Simulation summary

Compound; Symmetry; System; Theory; Remark; Result; lab value
CdHg6Se5Te2; R3m; on the lattice of MgHg6Se5Te2; DFT (r2SCAN); -; lowest zone-centre optic mode frequency (negative when imaginary) 13.09 1/cm; -
MgPdNiIn; F-43m; -; DFT-PBEsol; -; "elastic modulus C44 74.55 GPa; Drude ħω_p (rms average over x, y and z) 7.023 eV; direction-averaged resistivity scaling figure of merit (ρ0λ) 7.921 10⁻¹⁶ Ω m²; polycrystalline Poisson's ratio ν (Hill average) 0.376"; -
BaRh2Sb2; I4/mmm; -; SevenNet-l3i5 (machine-learned potential); doubtful: it relaxed to a cell whose proportions differ from the given one's by over 8%; lowest zone-centre optic mode frequency (negative when imaginary) 33.20 1/cm; -
BaLaCuS3; Cmcm; -; hybrid DFT (HSE06); -; calculated lowest direct bandgap 2.526 eV; -
Ga4PAsSb2; Amm2; -; DFT-PBEsol; -; ΘD (elastic) 294.8 K; -
In5N2P2As; Imm2; -; DFT (r2SCAN); -; "density 5.697 g/cm^3; mean NN distance 2.385 angstrom; length of lattice vector a 3.997 angstrom; lattice constant b 3.999 angstrom; lattice constant c 26.96 angstrom; average distance from the In site to its first coordination shell 2.389 angstrom"; -
Lu5C; R-3m; -; PET-OMAD-S (machine-learned potential); -; atomic volume 24 Å³ per atom; -
V5Mo2; I4/mmm; -; DFT (r2SCAN); -; DOS within ~0.2 eV of EF 1.212 states/eV per atom; -
SnPtS4; P3m1; 1 + 1 superlattice; MS-PBEl; doubtful: it includes the strain energy of another functional's geometry; formation energy from the elements -0.3 eV per atom; -
CaNiGeSi2; I4mm; -; PET-OMat-S (machine-learned potential); -; formation energy from the elements -0.5 eV per atom; -
NbCo2Cu; Fm-3m; -; HSE03; doubtful: a missing or small moment may come from starting with too little spin, or none; "DOS within ~0.2 eV of EF 0.199 states/eV per atom; Fermi-surface average of vF 3.638 10⁵ m/s; Voigt–Reuss–Hill shear modulus 83.15 GPa; Young's modulus E in the Hill approximation 222.2 GPa; elastic modulus C11 278.6 GPa; elastic modulus C12 199.7 GPa"; -
Ba2CuS3; Immm; -; DFT (r2SCAN); -; DOS within ~0.2 eV of EF 0.113 states/eV per atom; -
Ba2PbO4; Pbam; -; HSE12; -; lowest zone-centre optic mode frequency (negative when imaginary) 57.05 1/cm; -
Sc2GaP; Cmcm; -; PET-OMat-S (machine-learned potential); -; bulk modulus B 83 GPa; -
Ca2AsP7; P1; -; TM; -; atomic volume 23 Å³ per atom; -
NbCu2; Immm; on the lattice of NbPd2; SCAN; -; calculated electronic band gap 0.0 eV; -
Ca3MgO; Pm-3m; -; r²SCAN+D3(BJ); -; DOS within ~0.2 eV of EF 0.512 states/eV per atom; -
Pb3S2I2; C2/m; -; hybrid DFT (HSE06); -; formation energy from the elements -0.7 eV per atom; -
ThSi2-type ErSi2; -; -; DFT (r2SCAN); doubtful: it relaxed to a cell whose proportions differ from the given one's by over 8%; atomic volume 19 Å³ per atom; -
Gd5ScTeO12; P1; -; DFT (r2SCAN); -; "Voigt–Reuss–Hill shear modulus 67.59 GPa; Young's modulus E in the Hill approximation 175.8 GPa; maximum phonon frequency at Γ (simulation cell) 702.2 1/cm; maximum local spin moment 6.906 μB; excess enthalpy over a mechanical mixture of R-3 Gd6TeO12 and R-3 Sc6TeO12 12.34 meV/atom; polycrystalline Poisson's ratio ν (Hill average) 0.301"; -
Hf2TaWS4Se4; C2/m; -; vdW-DF; doubtful: it includes the strain energy of another functional's geometry; formation energy from the elements -1.1 eV per atom; -
KMg4Sb3; P4/mmm; -; MS0; -; formation energy from the elements -0.5 eV per atom; -
ZnCd2Al2Se6; P1; -; SevenNet-0 (machine-learned potential); -; formation energy from the elements -0.7 eV per atom; -
Ni4InSb; C2/m; on the lattice of Ni4AgSb; DFT-PBEsol; without LO-TO splitting; highest Γ-point phonon frequency 280 1/cm; -
AuPS2; Pm; +2% biaxial strain in the (100) plane; optB86b-vdW; -; "strain-induced change in total energy 5.875 meV/atom; half-trace of the in-plane stress tensor (compression negative) 2.161 GPa"; -
Co9Al2Ga; Immm; -; DFT-PBEsol; -; atomic volume 11 Å³ per atom; -
SrTiO3; P2_1/m; -1.5% uniaxial strain along [001]; DFT-PBEsol; -; atomic volume 16 Å³ per atom; unstrained SrTiO3 (Pm-3m): volume = 11.91 Å³/atom (diffraction)
InGaPSb; R3m; +3.6% uniaxial strain along [0001], other dimensions held; WC; -; "DOS within ~0.2 eV of EF 0.102 states/eV per atom; strain-induced change in total energy 11.62 meV/atom; σ_uniaxial (tensile > 0) 3.584 GPa"; -
Sn3Ge2C; I-4m2; -2% uniaxial strain along [001]; DFT (r2SCAN); -; "DOS within ~0.2 eV of EF 0.094 states/eV per atom; strain-induced change in total energy 2.347 meV/atom; σ_uniaxial (tensile > 0) -1.565 GPa"; -
ZrTiNi6; Cmmm; -; DFT (r2SCAN); without LO-TO splitting; highest Γ-point phonon frequency 263 1/cm; -
TiTaCu; P4/nmm; at 3 GPa; DFT (r2SCAN); -; DOS within ~0.2 eV of EF 0.880 states/eV per atom; -
SrCO3; Ama2; -; DFT-PBEsol; -; bulk modulus B 46 GPa; SrCO3 (strontianite (aragonite type), Pnma): bulk modulus = 59 GPa (single crystal, 298 K, adiabatic, aggregate from single-crystal stiffnesses, Brillouin spectroscopy)